MoRhCoCu (F-43m) by r²SCAN (remark: not the ground state) -> compression modulus 226 GPa
SBr3 (Cm, No. 8) by HSE06+D3 -> ρ 3.487 g cm⁻³, nearest-neighbor distance averaged over all atoms 2.341 angstrom, unit cell dimension a 6.806 angstrom, unit-cell parameter b 11.43 angstrom, c lattice constant 7.188 angstrom, β (conventional cell) 112.2 deg
AgSbO2 (R-3m, No. 166) by r²SCAN -> mean atomic volume 15 Å³ per atom
NaLiSn4Cl10 (I422), at 6 GPa by WC -> calculated direct gap Eg,dir 2.521 eV
Co2Pt2PdNi (P4mm, No. 99), +1.5% (001) biaxial strain, out-of-plane dimension fixed by AM05 -> calculated bandgap 0.0 eV
Ge2Te5 (C2/m, No. 12) by M11 (remark: doubtful) -> calculated bandgap 3.8 eV
NiBiNO (P4/nmm, No. 129), pressure: 6 GPa by LDA -> calculated bandgap 0.0 eV
Ti2Ag (I4/mmm, No. 139), uniaxial strain ε = +1.5% along [100] by r²SCAN -> c lattice constant 11.68 angstrom, ρ 6.564 g cm⁻³, nearest-neighbor distance averaged over all atoms 2.829 angstrom, shortest Ag–neighbor distance in the first coordination shell 2.899 angstrom, longest center-to-vertex distance in the Ag coordination polyhedron 2.986 angstrom, mean lateral strain ε_lat -0.484 % [lab value: unstrained Ti2Ag (MoSi2 type (C11b), I4/mmm): c = 11.82 Å]
Sn3Ge12Pb (P3m1, No. 156) by MACE-MPA-0 (machine-learned potential) -> compression modulus 57 GPa
TiTa4Mo (F-43m, No. 216) by PET-OMat-S (machine-learned potential) -> formation energy from the elements 0.3 eV/atom
InGa2Al2P5 (C2221, No. 20) by HSE -> formation energy from the elements -0.5 eV/atom
Hf3TaBi2As2 (P3m1, No. 156) by GGA-PBEsol (remark: without LO-TO splitting) -> highest-frequency Γ mode without LO–TO splitting 268 cm⁻¹
MnWB (P4/mbm, No. 127), lattice fixed to that of MoWB by r²SCAN (remark: doubtful) -> shear modulus (VRH average) 128.1 GPa, Hill Young's modulus EH 257.1 GPa, C11 298.2 GPa, C12 -43.56 GPa, C13 7.30 GPa, C33 238.7 GPa
Rb2Sn2AsBi (P3m1, No. 156) by SevenNet-l3i5 (machine-learned potential) -> mean atomic volume 39 Å³ per atom
MgBi2O6 (Cmmm, No. 65) by SOGGA -> energy relative to the ordered P42/mnm structure 51.25 meV atom⁻¹
AgCu4NiSn2 (Pm, No. 6), under biaxial strain of +2% in the (010) plane by r2SCAN+rVV10 -> density of states N(E) averaged over approximately EF ± 0.2 eV 0.379 states/eV per atom
RbTaI6 (R-3m) by HSE -> calculated bandgap 1.9 eV
HfSn2SSe5 (P3m1) by vdW-DF (remark: doubtful: the differences between the cells may be largely numerical noise or rounding) -> electron band mass 0.41 m_0
V3MoCo3Al (P-6m2) by r²SCAN -> ρ 7.543 g cm⁻³, nearest-neighbor distance averaged over all atoms 2.515 angstrom, unit cell dimension a 5.371 angstrom, c lattice constant 3.988 angstrom, average nearest-neighbor distance at the 12-coordinate V site 2.612 angstrom
Nb2VSe4Te2 (P3m1, No. 156) by optPBE-vdW (remark: doubtful: it includes the strain energy of another functional's geometry) -> formation energy from the elements -0.7 eV/atom
MgSi2O5 (Cmcm, No. 63) by MACE-MPA-0 (machine-learned potential) -> shear modulus (VRH average) 81.79 GPa, Hill Young's modulus EH 208.8 GPa, Poisson's ratio (Voigt–Reuss–Hill average) 0.276, isotropic aggregate VP 8.831 km s⁻¹, shear sound speed (polycrystalline) 4.910 km s⁻¹, Debye temperature from elastic wave velocities 760.3 K
Fr2PdH4 (I4/mmm, No. 139) by GGA-PBEsol (remark: without LO-TO splitting) -> highest-frequency Γ mode without LO–TO splitting 1861 cm⁻¹
Cs3Rb2CuBiSb (R3m), at 4 GPa by HSE -> unit cell dimension a 6.018 angstrom, c lattice constant 27.75 angstrom, ρ 5.517 g cm⁻³, nearest-neighbor distance averaged over all atoms 3.166 angstrom, shortest Bi–neighbor distance in the first coordination shell 2.527 angstrom, longest center-to-vertex distance in the Bi coordination polyhedron 2.527 angstrom
Hg3Zn4Te7 (R3m, No. 160), under biaxial strain of -3% in the (0001) plane by BEEF-vdW -> elastic strain energy 13.47 meV atom⁻¹, mean biaxial stress (tension positive) -2.183 GPa
C2H6O2S (Cmcm, No. 63) by SevenNet-0+D3(BJ) (machine-learned potential) -> formation energy from the elements -0.6 eV/atom [lab value: formation enthalpy = -449.8 kJ/mol, or -0.4238 eV/atom (quoted from NIST WebBook)]
gallium vanadate (Pnc2, No. 30) by r²SCAN (remark: without LO-TO splitting) -> highest-frequency Γ mode without LO–TO splitting 887 cm⁻¹
dicalcium ruthenate (Cmce, No. 64), pressure: 8 GPa by MN15-L -> density of states N(E) averaged over approximately EF ± 0.4 eV 0.182 states/eV per atom, spin polarization ratio near the Fermi energy -74.97 %, maximum site-projected spin moment 1.540 μB [lab value: Ca2RuO4 (S-Pbca (insulating)) at ambient pressure: ordered moment = 1.3 μB (for Ru, neutron powder diffraction)]
Ti2TaAlIr4Co8 (Fmm2) by r²SCAN -> mean atomic volume 13 Å³ per atom
Ge3Sn6C (R3m, No. 160) by GGA-PBEsol -> density of states N(E) averaged over approximately EF ± 0.2 eV 0.181 states/eV per atom
Co2PdNi3 (P2/m, No. 10) by PBEsol+DMFT -> largest long-lived d-shell local moment in the paramagnetic state 1.303 μB, largest instantaneous d-shell moment m_inst 1.769 μB, mass enhancement m*/m 2.866
Zr4VMo5Ir2 (Amm2, No. 38), [100], [001] shear strain component = +1.2% by r²SCAN -> nearest-neighbor distance averaged over all atoms 2.712 angstrom, shortest Zr–neighbor distance in the first coordination shell 2.985 angstrom, longest center-to-vertex distance in the Zr coordination polyhedron 3.462 angstrom
TiMnIrRu (P-43m, No. 215) by GGA-PBEsol -> density of states N(E) averaged over approximately EF ± 0.4 eV 0.680 states/eV per atom, spin polarization ratio near the Fermi energy 69.52 %, shear modulus (VRH average) 102.8 GPa, Hill Young's modulus EH 269.0 GPa, maximum zone-centre vibrational frequency of the computational cell 346.3 cm⁻¹, maximum site-projected spin moment 3.447 μB